First-principles data

HISS predicts that Hf2Zr2S3Se5 (No. 1) has a theoretical widest gap near the Fermi level of 1.296 eV and a theoretical gap between filled and empty levels of 1.296 eV.
AM05 gives AgGaBr2I2 (No. 1) a theoretical widest gap near the Fermi level of 2.538 eV and a theoretical gap between filled and empty levels of 2.538 eV.
optB88-vdW gives Sn_{Zn} in kesterite Cu2ZnGeTe4 (1 in 4) a theoretical widest gap near the Fermi level of 0.446 eV and a theoretical gap between filled and empty levels of 0.000 eV.
HSE06 gives Bi_{Te} (site 1 of 2) in Pb8SSe3Te4 (No. 166) (1 in 8) a theoretical widest gap near the Fermi level of 0.712 eV and a theoretical gap between filled and empty levels of 0.000 eV.
RS-DDH predicts that Sb substituting for Te in KTe (P63/mmc) (1 in 16) (remark: doubtful) has a theoretical widest gap near the Fermi level of 1.277 eV and a theoretical gap between filled and empty levels of 1.277 eV.
In the lab, undoped GaP (cubic, F-43m) shows a band gap of 2.26 eV (300 K). HSE06+SOC predicts that vanadium on the Ga site in GaP (1 in 27) (remark: doubtful: the step to a band edge, which was taken from another method's bands, may not hold here) has a theoretical widest gap near the Fermi level of 1.736 eV and a theoretical gap between filled and empty levels of 1.736 eV.
Experimentally, Cu2ZnSnSe4 (tetragonal (kesterite or stannite), I-4) has a band gap of 0.95 eV (300 K, spectroscopic ellipsometry). SCAN+rVV10 gives stannite Cu2ZnSnSe4 a theoretical widest gap near the Fermi level of 0.291 eV and a theoretical gap between filled and empty levels of 0.000 eV.
LC-ωPBE gives BaSrHfZrO6 (P21) a theoretical widest gap near the Fermi level of 10.81 eV and a theoretical gap between filled and empty levels of 10.81 eV.
HSE06+D3(BJ) gives Bi2Sb4SeTe8 (No. 156) a theoretical widest gap near the Fermi level of 0.467 eV and a theoretical gap between filled and empty levels of 0.467 eV.
HSE06 predicts that Ga8As5SeSb2 (No. 5) (far pair) has a theoretical widest gap near the Fermi level of 0.575 eV and a theoretical gap between filled and empty levels of 0.000 eV.
HSE06 predicts that V_{Mg}^0 (site 1 of 3) in Mg3CdZn2Se6 (No. 8) (36-atom cell) has a theoretical widest gap near the Fermi level of 2.054 eV, a theoretical gap between filled and empty levels of 0.000 eV, a net spin moment of the cell of 2 μB and a largest spin moment on one atom of 0.341 μB.
HSE06 gives Te_{As} (next to 3 Al and 1 B) in AlB2As3 (No. 156) (1 in 27) a theoretical widest gap near the Fermi level of 0.813 eV and a theoretical gap between filled and empty levels of 0.000 eV.
HSE06 gives Sc3InGa2N6 (No. 6) a theoretical widest gap near the Fermi level of 1.887 eV and a theoretical gap between filled and empty levels of 1.887 eV.
DD-RSH-CAM gives Se_{S}^0 (site 2 of 2) in In3Se2S (No. 156) (36-atom cell) a theoretical widest gap near the Fermi level of 1.460 eV and a theoretical gap between filled and empty levels of 1.460 eV.
HSEsol gives a neutral Ca vacancy in BaCa2P2 (P-3m1) (45-atom cell) a theoretical widest gap near the Fermi level of 1.442 eV, a net spin moment of the cell of 2 μB and a largest spin moment on one atom of 0.224 μB.
HSE06 gives KLi2As (No. 166) a theoretical widest gap near the Fermi level of 1.089 eV and a theoretical gap between filled and empty levels of 1.089 eV.
HSE06 gives Sn_{Te}^0 (next to 2 Mg, 3 Pb and 1 Sn) in MgPb3Sn2Te6 (No. 2) (36-atom cell) a theoretical widest gap near the Fermi level of 0.628 eV and a theoretical gap between filled and empty levels of 0.000 eV.
TASK predicts that Mg3Hf2TiN6 (No. 12) has a theoretical widest gap near the Fermi level of 1.492 eV and a theoretical gap between filled and empty levels of 1.492 eV.
r2SCAN predicts that RbNaMg2P2 (P4mm) has a theoretical widest gap near the Fermi level of 1.712 eV and a theoretical gap between filled and empty levels of 1.712 eV.
optPBE-vdW gives a neutral Ge vacancy (site 3 of 3) in Sn2Ge3SeTe4 (Cm) (30-atom cell) a theoretical widest gap near the Fermi level of 0.545 eV and a theoretical gap between filled and empty levels of 0.000 eV.
Experiment gives CaF2 (Fm-3m) a band gap of 12.0 eV (298 K). WC predicts that CaF2 (No. 225) has a theoretical widest gap near the Fermi level of 7.269 eV and a theoretical gap between filled and empty levels of 7.269 eV.
HSE06 predicts that P_{Se} (site 2 of 2) in ordered In2S1.5Se1.5 (No. 5) (1 in 9) has a theoretical widest gap near the Fermi level of 0.371 eV and a theoretical gap between filled and empty levels of 0.000 eV.
HISS gives V_{F}^0 (site 2 of 6) in a sheet of MnAs2F12 (45-atom cell) a theoretical widest gap near the Fermi level of 3.204 eV, a theoretical gap between filled and empty levels of 0.805 eV, a net spin moment of the cell of 14 μB and a largest spin moment on one atom of 4.407 μB.
HSE06 gives V_{Pd}^0 in MnPd2O6 (No. 162) (27-atom cell) a theoretical widest gap near the Fermi level of 0.467 eV, a theoretical gap between filled and empty levels of 0.000 eV, a net spin moment of the cell of 5 μB and a largest spin moment on one atom of 2.784 μB.
r2SCAN gives Bi_{Sn} (site 2 of 2) in K3AuSn4 (No. 59) (1 in 16) (remark: doubtful) a theoretical widest gap near the Fermi level of 0.237 eV.
PBEsol+SOC gives Ta_{Cd} in stannite Cu2CdSiTe4 (20% Ta) a theoretical widest gap near the Fermi level of 0.232 eV and a theoretical gap between filled and empty levels of 0.000 eV.
r2SCAN gives Cr_{Mn} in MnCoO4 (No. 12) (1 in 6) a theoretical widest gap near the Fermi level of 0.395 eV and a theoretical gap between filled and empty levels of 0.395 eV.
r2SCAN predicts that Co_{Al} (next to 3 C) in Al6C3N2 (No. 166) (1 in 18) (remark: doubtful: the moment doesn't fit the electron count, so bands are partly filled on this k-mesh) has a theoretical widest gap near the Fermi level of 0.270 eV and a theoretical gap between filled and empty levels of 0.000 eV.
HSE06 predicts that Se substituting for O (site 2 of 2) in NaZnSO4F (C2/c) (1 in 16) has a theoretical widest gap near the Fermi level of 4.537 eV and a theoretical gap between filled and empty levels of 4.537 eV.
In the lab, undoped SrNb2V2O11 (Cm) shows a band gap of 2.01 eV (powder, UV-vis diffuse reflectance). HSE06 predicts that Sn_{V} (site 1 of 2) in SrNb2V2O11 (No. 8) (1 in 4) has a theoretical widest gap near the Fermi level of 2.090 eV, a theoretical gap between filled and empty levels of 2.090 eV, a net spin moment of the cell of 1 μB and a largest spin moment on one atom of 0.854 μB.
HSE06+D3(BJ) gives V_{Zr}^0 (site 2 of 2) in Hf3Zr2S9Se (No. 156) (45-atom cell) a theoretical widest gap near the Fermi level of 1.190 eV and a theoretical gap between filled and empty levels of 1.190 eV.
When undoped MgTe (phase not stated) is measured, the band gap is 3.6 eV. BLYP gives Ru_{Mg} in NiAs-type MgTe (1 in 24) a theoretical widest gap near the Fermi level of 0.714 eV and a theoretical gap between filled and empty levels of 0.714 eV.